First-principles data

The (001) surface of SrMgGe3 (Cmcm) (8.1 Å film) was studied in PBEsol (remark: doubtful), where its workfunction equals 3.92 eV.
Within PBEsol, Ta_Nb in tetragonal Zr4NbZn3 (P4/mmm) (1-in-4 replacement) is found to have a mean density of states in a window of roughly ±0.4 eV centred on E_F of 0.850 states/eV per atom.
hexagonal LaPtPdIn (P-6m2) was studied in HISS, where its mean density of states in a window of roughly ±0.4 eV centred on E_F equals 0.373 states/eV per atom.
Within HSE06, orthorhombic Ga2AlN2As (Imm2) (remark: doubtful: it includes the strain energy of another functional's geometry) is found to have a formation energy of -0.43 eV/atom.
Within r2SCAN, monoclinic Ba2Cu3AuP8 (C2) is found to have a mean separation ⟨d⟩ between gold and its 2 closest neighbors of 2.360 Å and a mean separation ⟨d⟩ between copper and its 2 closest neighbors of 2.226 Å.
orthorhombic MgZn6Ga2 (Immm) was studied in PBEsol, where its mean density of states in a window of roughly ±0.2 eV centred on E_F equals 0.318 states/eV per atom.
Within PBEsol, Y8Al (I4/mmm) is found to have a mean density of states in a window of roughly ±0.2 eV centred on E_F of 1.626 states/eV per atom.
The (001) surface of SiSn (P4322) (5.9 Å film, hydrogen-capped) was studied in GW (G0W0 from r²SCAN), where its calculated bandgap energy equals 3.17 eV.
In the lab, Sn3O4 (P21/c) shows a band gap of 2.61 eV (nanostructure, diffuse reflectance). Within optB88-vdW, Sn3O4 (P21/c) is found to have a calculated largest energy gap near the Fermi level of 1.971 eV and a calculated energy of the lowest unoccupied state relative to the highest occupied state of 1.971 eV.
Within r2SCAN, Ru_Co (12-fold site) in hexagonal Co2Al5 (P6_3/mmc) (1-in-8 replacement) is found to have an a of 7.638 Å, a cell length c of 7.583 Å, an avg. dopant–NN distance (12 neighbors) of 2.643 Å and a change in average atomic volume of 1.564 %.
Within optPBE-vdW, tetragonal GaB4P4Sb (I-4) is found to have a calculated bandgap energy of 1.13 eV.
Within LAK, Vac_Hf^{×} in cubic HfZrAl4 (F-43m) (simulation box of 24 atoms) is found to have a mean density of states in a window of roughly ±0.4 eV centred on E_F of 0.377 states/eV per atom.
The (001) face of orthorhombic Fe3N2 (Pnma) (thickness t = 16.5 Å) was studied in r2SCAN, where its magnetic moment per atom equals 1.69 μB per atom.
The (110) face of orthorhombic MgCu2SiS2Se2 (Fmm2) (thickness t = 13.8 Å) was studied in N12-SX, where its calculated lowest direct band-gap energy E_dir equals 2.287 eV.
A 2D sheet of alpha-anhydrous magnesium chloride (R-3m) (thickness of 2 layers) was studied in HSE06+D3, where its conduction-band effective mass equals 0.38 mₑ.
Within PBEsol, TiTa4Mo (P-1) is found to have a mean atomic volume of 17.0 Å³/atom.